Calculated properties

We ran HSE06@PBE on N substituting for O (2-fold site) in Al2H3P3O9 in P63/m (1 in 18) and found that its calculated widest band gap in the vicinity of the Fermi level is 3.998 eV, its calculated E_gap (HOMO-LUMO) is 2.870 eV, its total magnetization of the cell is 1 μ_B and its highest spin magnetic moment among all atomic sites is 0.284 μ_B.
When ordered Ga0.5Al0.5P0.5Sb0.5 in P3m1 is calculated with PBEsol0, the calculated widest band gap in the vicinity of the Fermi level is 1.019 eV and the calculated E_gap (HOMO-LUMO) is 1.019 eV.
We ran HSE06+D3(BJ)-ATM on a substitutional Ge impurity at the N site in wurtzite AlN in P6_3mc (under +2.4% of biaxial strain in the (0001) plane, 1 in 24) and found that its calculated widest band gap in the vicinity of the Fermi level is 1.937 eV, its calculated E_gap (HOMO-LUMO) is 1.176 eV, its total magnetization of the cell is 1 μ_B and its highest spin magnetic moment among all atomic sites is 0.169 μ_B. Measurements on undoped AlN (2H wurtzite, P63mc) find a band gap of 6.3 eV (direct).
When the neutral Te vacancy (next to 2 Mo and 1 W) in ordered W0.5Mo0.5Te2 in Pmma (24-atom cell) is calculated with optB88-vdW, the calculated widest band gap in the vicinity of the Fermi level is 0.244 eV and the calculated E_gap (HOMO-LUMO) is 0.244 eV.
When a substitutional F impurity at the O site (site 1 of 3) in Te2GeO6 in P2_1/c (8.33% F) is calculated with HSE06@PBE, the calculated widest band gap in the vicinity of the Fermi level is 1.981 eV, the calculated E_gap (HOMO-LUMO) is 1.738 eV, the total magnetization of the cell is 1 μ_B and the highest spin magnetic moment among all atomic sites is 0.374 μ_B.
We ran GGA-PBE on a substitutional N impurity at the O site (3-fold site) in LaSc2RuO6 in R3 (1 in 24) and found that its calculated widest band gap in the vicinity of the Fermi level is 0.805 eV and its calculated E_gap (HOMO-LUMO) is 0.000 eV.
We ran GGA-PBE on N substituting for O in α-Al2O3 in R-3c (1 in 24) and found that its calculated widest band gap in the vicinity of the Fermi level is 4.200 eV and its calculated E_gap (HOMO-LUMO) is 1.033 eV. When undoped Al2O3 (R-3c) is measured, the band gap is 8.8 eV.
We ran HSE on a neutral Te vacancy (next to 3 Bi) in a sheet of Bi3SbSe3Te3 (20-atom cell) and found that its calculated widest band gap in the vicinity of the Fermi level is 0.568 eV and its calculated E_gap (HOMO-LUMO) is 0.391 eV.
When the neutral Rb vacancy in ordered Cs0.5Rb0.5H in R-3m (28-atom cell) is calculated with GGA-PBEsol, the calculated widest band gap in the vicinity of the Fermi level is 2.477 eV and the calculated E_gap (HOMO-LUMO) is 0.000 eV.
When a substitutional Ge impurity at the Ga site in CrGaO3 in R3c (12.5% Ge) is calculated with LAK, the calculated widest band gap in the vicinity of the Fermi level is 2.609 eV and the calculated E_gap (HOMO-LUMO) is 0.000 eV.
We ran DFT-LDA on wurtzite ZnS and found that its calculated widest band gap in the vicinity of the Fermi level is 1.916 eV and its calculated E_gap (HOMO-LUMO) is 1.916 eV. Experimentally, it has a band gap of 3.91 eV (2H, 2 K, gap at Gamma).
When ordered Mg0.25Cd0.25Zn0.5O in Pm is calculated with revPBE+D3, the calculated widest band gap in the vicinity of the Fermi level is 0.964 eV and the calculated E_gap (HOMO-LUMO) is 0.964 eV.
When the neutral Se vacancy (6-fold site) in a sheet of ordered Sc2Se1.5Te1.5 (20-atom cell) is calculated with HSE (remark: doubtful), the calculated widest band gap in the vicinity of the Fermi level is 0.739 eV.
We ran HSE on MgZnO2 in Amm2 (under -0.5% of biaxial strain in the (10-10) plane) and found that its calculated widest band gap in the vicinity of the Fermi level is 2.945 eV and its calculated E_gap (HOMO-LUMO) is 2.945 eV. Experimentally, Mg0.5Zn0.5O (alloy) has a band gap of 4.5 eV (film).
When Bi substituting for Te (site 2 of 5) in Mg6SeTe5 in P3m1 (5% Bi) is calculated with GGA-PBE (remark: doubtful: the moment doesn't fit the electron count, so bands are partly filled on this k-mesh), the calculated widest band gap in the vicinity of the Fermi level is 1.154 eV and the calculated E_gap (HOMO-LUMO) is 0.000 eV.
When a substitutional Sb impurity at the As site (site 6 of 6) in ordered In0.25Al0.75P0.25As0.75 in Cm (1 in 18) is calculated with r²SCAN, the calculated widest band gap in the vicinity of the Fermi level is 1.382 eV and the calculated E_gap (HOMO-LUMO) is 1.382 eV.
When Ge5HfN8 in Pm is calculated with HSE06@PBE, the calculated widest band gap in the vicinity of the Fermi level is 2.814 eV and the calculated E_gap (HOMO-LUMO) is 2.814 eV.
When the neutral S vacancy (site 5 of 5) in a sheet of W3S5Se (27-atom cell) is calculated with HSE, the calculated widest band gap in the vicinity of the Fermi level is 1.744 eV and the calculated E_gap (HOMO-LUMO) is 1.744 eV.
We ran HSE06@PBE on a substitutional Te impurity at the Cl site in monoclinic KO3Cl (1 in 8) and found that its calculated widest band gap in the vicinity of the Fermi level is 4.715 eV, its calculated E_gap (HOMO-LUMO) is 1.858 eV, its total magnetization of the cell is 1 μ_B and its highest spin magnetic moment among all atomic sites is 0.153 μ_B. When undoped KO3Cl (P21/m) is measured, the band gap is 8.0 eV (reflection and photoemission yield spectra).
When Li2ZrTeO6 in R3 is calculated with PBE0@PBE, the calculated widest band gap in the vicinity of the Fermi level is 5.335 eV and the calculated E_gap (HOMO-LUMO) is 5.335 eV. As measured, it has a band gap of 4.08 eV.
We ran GGA-PBEsol on ordered YSc0.5In1.5N3 in C2 and found that its calculated widest band gap in the vicinity of the Fermi level is 1.374 eV and its calculated E_gap (HOMO-LUMO) is 1.374 eV.
We ran r²SCAN on the neutral S vacancy (site 2 of 3) in ordered Cd0.4Zn0.6S0.6Te0.4 in R3m (30-atom cell) and found that its calculated widest band gap in the vicinity of the Fermi level is 0.854 eV and its calculated E_gap (HOMO-LUMO) is 0.854 eV.
When a neutral Cu interstitial in rock-salt MgSe in Fm-3m (54-atom cell) is calculated with mBJ, the calculated widest band gap in the vicinity of the Fermi level is 2.615 eV and the calculated E_gap (HOMO-LUMO) is 0.000 eV. When undoped MgSe (zinc blende, F-43m) is measured, the band gap is 4.05 eV (300 K).
We ran GGA-PBE on Mg2CdZn3O6 in P3m1 and found that its calculated widest band gap in the vicinity of the Fermi level is 1.462 eV and its calculated E_gap (HOMO-LUMO) is 1.462 eV.